compound, symmetry, system, method, average volume per atom [Å³ per atom], measured
PtPd5Si3, "Amm2, No. 38", "ε_[001] = +2.25%, uniaxial", DFT (PBE), 14.6, -
SnPbGe2, "P-4m2, No. 115", "(110) biaxial strain, ε = -1.5%", MACE-MPA-0 (machine-learned potential), 30.0, -
Cd2YNbO6, "Fm-3m, No. 225", -, DFT-LDA, 13.6, -
BaSnNb2O6, "P4/mmm, No. 123", -, MACE-MPA-0 (machine-learned potential), 14.1, -
VNbCB, "R3m, No. 160", "ε_[0001] = +3%, uniaxial", r2SCAN+rVV10, 10.7, -
Mo2S2SeTe, P3m1, +1.2% biaxial strain in the (0001) plane, DFT-LDA, 19.6, -
ordered CuIn0.5Al0.5O2, "P-3m1, No. 164", -, revPBE, 12.5, -
Al3N2P, "Amm2, No. 38", -, r2SCAN+D3(BJ), 18.1, -
Ta3TiSi8, "C222, No. 21", -, MACE-MPA-0 (machine-learned potential), 14.4, -
SiC, "P3m1, No. 156", -, PET-OMAD-S (machine-learned potential), 10.6, SiC (R3m): volume 10.35 Å³/atom (diffraction)
Cd3B2Sn3C2, "P-6m2, No. 187", "(0001) biaxial strain, ε = +0.8%", DFT (PBE), 18.5, -
NbMo3, "R-3m, No. 166", -, DFT (PBE), 16.3, -
KFeF3, "P4/mmm, No. 123", -, DFT (PBEsol), 13.6, KFeF3 (Pm-3m): volume 13.98 Å³/atom (diffraction)
demicheleite-(I) (BiSI), "Pnma, No. 62", -, r2SCAN+rVV10, 31.0, volume 29.62 Å³/atom (diffraction)
Ag3Sn, P-6m2, at 10 GPa, PBE+D3, 17.6, Ag3Sn (Pmmn) at ambient pressure: volume 18.49 Å³/atom (diffraction)
Cs2NaBiI6, "P4/mmm, No. 123", "ordering with P4/mmm symmetry, 33% of pairs unlike", DFT (PBE), 50.7, -
Cs2ScTa2O8, P4/mmm, -, DFT (PBE), 17.5, -
In2GaAlSb4, P3m1, -, PET-OMat-S (machine-learned potential), 33.3, -
MnRhSb6, "C2/m, No. 12", -, PET-OMat-S (machine-learned potential), 25.8, -
W2ReO9, "P-3m1, No. 164", "(0001) biaxial strain, ε = +1.6%", DFT (PBEsol), 13.8, -
Ni2In2Bi, P3m1, -, DFT (PBEsol), 19.1, -
CuAl3, C2/m, -, r2SCAN+D4, 14.5, -
Fe3Co2, "I4/mmm, No. 139", -, PET-OMat-S (machine-learned potential), 11.5, -
ZrSiO4, "P-3m1, No. 164", -, SevenNet-l3i5 (machine-learned potential), 23.0, ZrSiO4 (I41/amd): volume 10.94 Å³/atom (diffraction)
rutile CrO2, -, -, DFT (PBEsol), 9.3, volume 9.50 Å³/atom (diffraction)
defect chalcopyrite HgGa2S4, I-4, -, PBE+D3(BJ), 22.6, volume 22.21 Å³/atom (diffraction)
Se5Te, "C2, No. 5", "(010) biaxial strain, ε = -1.5%", SevenNet-l3i5+D3(BJ) (machine-learned potential), 26.1, -
Ti3AlC2 MAX phase, -, "(0001) biaxial strain, ε = -0.75%", DFT (PBEsol), 12.3, -
NbCd, "Pmma, No. 51", "(001) biaxial strain, ε = -0.5%", CHGNet 0.3.0 (machine-learned potential), 19.2, -
Au2In3Sn, "R3m, No. 160", -, DFT (PBEsol), 23.7, -
Mg4ZrSiO8, "C2/m, No. 12", -, DFT (PBE), 11.2, -
H4CoO2Cl2, "C2/m, No. 12", -, DFT (PBEsol), 12.6, "volume 12.24 Å³/atom (298 K, diffraction)"